First-principles data

When Li2Mg3Cl8 (C2/m) is calculated with r2SCAN, the crystal density is 2.23 g/cm3, the formation energy with respect to competing phases is 14 meV atom⁻¹ and the crystal binding energy relative to isolated atoms is 3.56 eV atom⁻¹. We ran r2SCAN on Sc2Ti2O7 (Fd-3m) and found that its shear modulus is 107 GPa and its Young's modulus is 275 GPa. When BaPdIn3 (Cmcm) is calculated with r2SCAN, the shear modulus is 23 GPa and the Young's modulus is 60 GPa. When ScCrTeO6 (P321) is calculated with HSE06 (remark: the magnetic order is undecided), the maximum on-site magnetic moment is 2.47 Bohr magnetons, the Js is 0.12 T and the ferromagnetic stabilization energy relative to the lowest competing magnetic order is -3 meV per magnetic atom. We ran r2SCAN on ScNi5 (P6/mmm) and found that its net magnetic moment μ is 0.32 μ_B/atom. We ran r2SCAN+DMFT at 600 K, paramagnetic on Ba3Nb5O15 (P4/mbm) and found that its correlation-induced mass enhancement calculated with DMFT is 1.09, its γ per formula unit (DMFT) is 7.6 mJ/(mol K²), its DMFT local moment μ_loc (instantaneous) is 1.356 Bohr magnetons, its local magnetic moment at long times in dynamical mean-field theory is 0.07 Bohr magnetons and its DMFT spectral gap in the paramagnetic state is 0.0 eV. We ran r2SCAN+U on FeIn(BO3)2 (R-3) and found that its net magnetic moment μ is 0.00 μ_B/atom. We ran r2SCAN on MnRuSn4 (I422) and found that its crystal density is 8.71 g/cm3, its formation energy with respect to competing phases is 40 meV atom⁻¹, its crystal binding energy relative to isolated atoms is 3.83 eV atom⁻¹ and its DOS at EF is 0.44 per eV per atom. When β-magnesium sulfate is calculated with r2SCAN, of the electrons alone, at long wavelengths, the optical index n is 1.572 and the linear birefringence is 0.005. Experimentally, MgSO4 (orthorhombic) has a refractive index of 1.56 (at 589 nm, 298 K). When molybdenum iron boride (Mo2FeB2) (P4/mbm) is calculated with r2SCAN, the volume per atom is 10.5 Å³/atom. Measurements on it find a volume of 10.60 Å³/atom (diffraction). When In3CrO6 (R-3) is calculated with r2SCAN, the volume per atom is 12.2 Å³/atom. When La2SnTe (I41/amd) is calculated with r2SCAN, the crystal density is 6.16 g/cm3, the formation energy with respect to competing phases is -3 meV atom⁻¹, the crystal binding energy relative to isolated atoms is 4.78 eV atom⁻¹ and the DOS at EF is 0.16 per eV per atom. When lithium manganese phosphate (LiMnPO4) (Cc) is calculated with the RPA on the spins' coupling (on r2SCAN+U's orbitals) (remark: too small to rank the orders), the RPA energy difference ΔE = E(AFM) − E(FM) is -3 meV per magnetic atom. We ran r2SCAN+rVV10 on defect chalcopyrite mercury thiogallate and found that its shear modulus is 23 GPa and its Young's modulus is 60 GPa. When Ca2YBiO6 (R3) is calculated with r2SCAN, the shear modulus is 62 GPa and the Young's modulus is 161 GPa. We ran r2SCAN on Ba5Y8Mn4O21 (I4/m) and found that its maximum on-site magnetic moment is 3.86 Bohr magnetons, its Js is 0.00 T and its ferromagnetic stabilization energy relative to the lowest competing magnetic order is -8 meV per magnetic atom.